Simulation summary

monoclinic SiGe3C4 (space group Pm, #6) by hybrid DFT (HSE06) => calculated band gap 0.00 eV
rhombohedral Sc2ZnSnO6 (space group R3, #146), ε_[0001] = -1%, uniaxial by GW (G₀W₀@r2SCAN) => calculated band gap 5.12 eV
orthorhombic Ga5AlN6 (space group Cmmm, #65) by hybrid DFT (HSE06) => calculated band gap 2.02 eV
epsilon-Cu3Sn (space group Pmmn, #59), (001)-plane biaxial strain: +1.6% by optB86b-vdW => calculated band gap 0.00 eV [lab value: unstrained Cu3Sn (Cmcm): band gap = 0 eV (metallic, no gap)]
VSn2S6 (space group R-3), on the lattice of ZrSn2S6 by r2SCAN+D3(BJ) => calculated band gap 0.00 eV
monoclinic Cu2CdSiSe2Te2 (space group C2, #5) by PBEsol+D3 => calculated band gap 0.32 eV
tetragonal Rb2BeO2 (space group I4/mmm, #139), lattice parameters set to K2BeO2 values by BEEF-vdW => calculated band gap 3.05 eV
Sc4Au3In (space group R-3m), at 3 GPa by HISS => calculated band gap 0.00 eV